Calculated properties

Crystal & Space group & Functional & Bulk modulus [GPa] & observed \\
\hline
Ta2FeRu3Al2 & P-4m2 & r2SCAN meta-GGA & 253 & - \\
rhombohedral Mn$_3$O$_{18}$Sc$_2$Te$_3$ & R32 & r2SCAN+rVV10 & 142 & - \\
monoclinic Ni$_3$Sn$_4$ & C2/m & r2SCAN meta-GGA & 113 & - \\
orthorhombic Ga$_2$NaPt & Pnma & r2SCAN+rVV10 & 71 & - \\
orthorhombic InLiSSe & Pmc2$_1$ & r2SCAN meta-GGA & 36 & - \\
orthorhombic Al$_2$CdP$_4$Si & Cmc2$_1$ & r2SCAN meta-GGA & 86 & - \\
tetragonal Lu$_3$SSe & P4/nmm & r2SCAN+D4 & 83 & - \\
TiGeTe & P4/nmm & r2SCAN meta-GGA & 41 & - \\
trigonal Ga$_2$S$_3$ (gallium sesquisulfide) & P-3c1 & r2SCAN+rVV10 & 21 & Ga2S3 (Cc): bulk modulus 47 GPa (powder, high-pressure X-ray diffraction) \\
monoclinic V$_2$O$_5$ (vanadia) & C2/m & r2SCAN+D4 & 55 & V2O5 (Pmmn): bulk modulus 50 GPa \\
tetragonal Mn$_5$Si$_2$ & P4$_1$2$_1$2 & r2SCAN meta-GGA & 93 & - \\
orthorhombic CdH$_2$Rb$_2$Te$_2$Zn & Pna2$_1$ & r2SCAN+rVV10 & 26 & - \\
Ca3MoO6 & R-3c & r2SCAN+U & 99 & - \\
ReAu3AlSi & P4/nmm & r2SCAN meta-GGA & 178 & - \\
orthorhombic CuGe$_2$ & Cmcm & r2SCAN meta-GGA & 77 & - \\
cubic Al$_2$Ga$_3$La$_3$O$_{12}$ & Ia-3d & r2SCAN meta-GGA & 166 & - \\